{"compound": "orthorhombic Co6GeSi", "space_group": "Pmmn", "method": "DFT (r2SCAN)", "density [g/cm³]": 8.60, "decomposition energy (negative if stable) [meV/atom]": 19, "cohesive energy of the solid [eV atom⁻¹]": 4.74, "DOS(EF) [per eV per atom]": 0.72}
{"compound": "tetragonal Sr2MnTiO6", "space_group": "P4/mmm", "method": "hybrid DFT (HSE06)", "calculated energy gap [eV]": 2.37}
{"compound": "CoGa2Al6", "space_group": "P-62m", "system": "(10-10) surface, no spin", "method": "DFT (r2SCAN)", "surface energy [J/m²]": 0.93}
{"compound": "TiNi6Pt4ZnAl8", "space_group": "I-4", "method": "DFT (PBEsol)", "shear modulus [GPa]": 49, "elastic modulus (E) [GPa]": 134}
{"compound": "rhombohedral Sc2Te3", "space_group": "R-3m", "method": "r²SCAN+rVV10", "area-averaged γ of the equilibrium crystal shape (ECS) [J/m²]": 0.33, "largest {hkl} Wulff area fraction [%]": 65, "Wulff shape flatness": 4.02, "elongation of the crystal's equilibrium form": 1, "sphericity of the Wulff shape": 0.68, "energy of formation of a 5 nm nanocrystal [eV atom⁻¹]": -1.276}
{"compound": "cubic Ba3GeO", "space_group": "Im-3", "method": "r²SCAN+rVV10", "calculated energy gap [eV]": 0.14, "expt.": "Ba3GeO (orthorhombic inverse perovskite, Pnma): band gap 0.58 eV (ceramic, 300 K, diffuse reflectance)"}
{"compound": "Zn2Be2Se3S", "space_group": "C2", "method": "hybrid DFT (HSE06)", "calculated energy gap [eV]": 3.58}
{"compound": "rhombohedral Sc2Hf2GaC3", "space_group": "R-3m", "method": "DFT (r2SCAN)", "bulk modulus [GPa]": 134}
{"compound": "trigonal Ti5O(AsO4)6", "space_group": "P-31c", "method": "hybrid DFT (HSE06)", "calculated energy gap [eV]": 4.73}
{"compound": "monoclinic YHfZrO5Cl (100)", "space_group": "P21/c", "method": "r²SCAN+rVV10", "surface energy [J/m²]": 0.20}
{"compound": "trigonal Sc6TaTe7I7", "space_group": "P3", "method": "r²SCAN+D4", "E_form [eV atom⁻¹]": -1.26}
{"compound": "NbNi3", "space_group": "Pmmn", "method": "DFT (r2SCAN)", "shear modulus [GPa]": 84, "elastic modulus (E) [GPa]": 225}
{"compound": "NiCu11Ge3Sb", "space_group": "P21/m", "method": "hybrid DFT (HSE06)", "calculated energy gap [eV]": 0.00}
{"compound": "orthorhombic ZrPdSb", "space_group": "Pnma", "method": "DFT (r2SCAN)", "cell volume per atom [Å³ per atom]": 19.7, "expt.": "volume 19.17 Å³/atom (diffraction)"}
{"compound": "monoclinic Zr7TaNi8As8", "space_group": "Pm", "method": "DFT (r2SCAN)", "net magnetization [μB per atom]": 0.00}
{"compound": "SnSi2O6", "space_group": "C2/c", "system": "(111) surface", "method": "DFT (r2SCAN)", "ionisation energy [eV]": 7.78}